DFT results

Task: estimate the AK13 result for YGaH6 (space group Fm-3m).
Answer: mean electron mass 0.56 m_e

Q: What does HSE06 give for In<sub>2</sub>B<sub>3</sub>N<sub>5</sub> (space group I-4m2) (external pressure of 8 GPa)?
A: The computed band gap is 1.78 eV.

Q: What does rMS-RPBEl give for Sr<sub>2</sub>TeSe<sub>2</sub> (space group I4/mmm)?
A: The hole mass (harmonic mean over directions) is 0.639 m_e.

Q: What does r²SCAN give for Ti2NbWC3 (space group Cm) (-1.2% biaxial strain in the (001) plane) (remark: doubtful: the average over energy may be far from the value at the Fermi level itself, and can even change the other way)?
A: The density of states within about 0.2 eV of the Fermi level is 0.366 states/eV per atom.

Q: What does MS-B86bl give for K2Cd2STeSe (space group Cm, No. 8)?
A: The mean electron mass is 0.25 m_e.

Q: What does PBEsol give for fcc rhodium (remark: doubtful)?
A: The Poisson's ratio (Hill average) is 0.255 and the longitudinal speed of sound in a polycrystal is 6.470 km/s.
When it is measured, the Poisson's ratio is 0.26 (fcc, 298 K, annealed) and the longitudinal speed of sound is 6190 m/s.

Task: estimate the LDA result for CaPbC<sub>2</sub>O<sub>6</sub> (space group R-3).
Answer: computed smallest direct gap 4.212 eV

Task: estimate the PET-OMat-S (machine-learned potential) result for Co2MnGa (space group P4/mmm) (P4/mmm order with 67% unlike pairs).
Answer: volume 11.7 Å³/atom

Task: estimate the r²SCAN result for rhombohedral La<sub>2</sub>MnNiO<sub>6</sub> (space group R-3).
Answer: net moment 0.50 μB/atom
As measured, La2MnNiO6 (B-site ordered monoclinic double perovskite, P21/c) has a saturation moment per atom of 0.425 μB (ceramic, 10 K, SQUID-VSM magnetometry).

Task: estimate the PET-OMat-S (machine-learned potential) result for CaAu<sub>4</sub>Sn (space group F-43m) (remark: without LO-TO splitting).
Answer: top optical phonon 185 cm-1

Q: What does GFN1-xTB (tight binding) give for WMo3SSe7 (space group Pm) (remark: doubtful: it relaxed to a cell whose proportions differ from the given one's by over 8%)?
A: The volume is 19.4 Å³/atom.

Task: estimate the LDA result for antiperovskite Sr<sub>3</sub>SnO.
Answer: volume 25.5 Å³/atom

Q: What does mBEEF give for V<sub>2</sub>Cu<sub>5</sub>Ni (space group P-4m2)?
A: The computed band gap is 0.00 eV.

Task: estimate the r²SCAN result for NaBaHgSb (space group F-43m).
Answer: shear modulus (Hill average) 10.52 GPa, Young's modulus (Hill average) 27.98 GPa, elastic constant C11 49.53 GPa, elastic constant C12 16.52 GPa and elastic constant C44 7.71 GPa

Q: What does HSE06+D3 give for tungstenite (tungsten disulfide) (space group P6<sub>3</sub>/mmc) (+2.4% shear deformation between [11-20] and [1-100])?
A: The computed band gap is 1.67 eV.
As measured, unstrained WS2 (P63/mmc) has a band gap of 1.4 eV (bulk, indirect).

Task: estimate the DD-r2SCANH result for hexagonal Gd2O3 (space group P-3m1) (+1.5% biaxial strain in the (10-10) plane).
Answer: net moment 2.80 μB/atom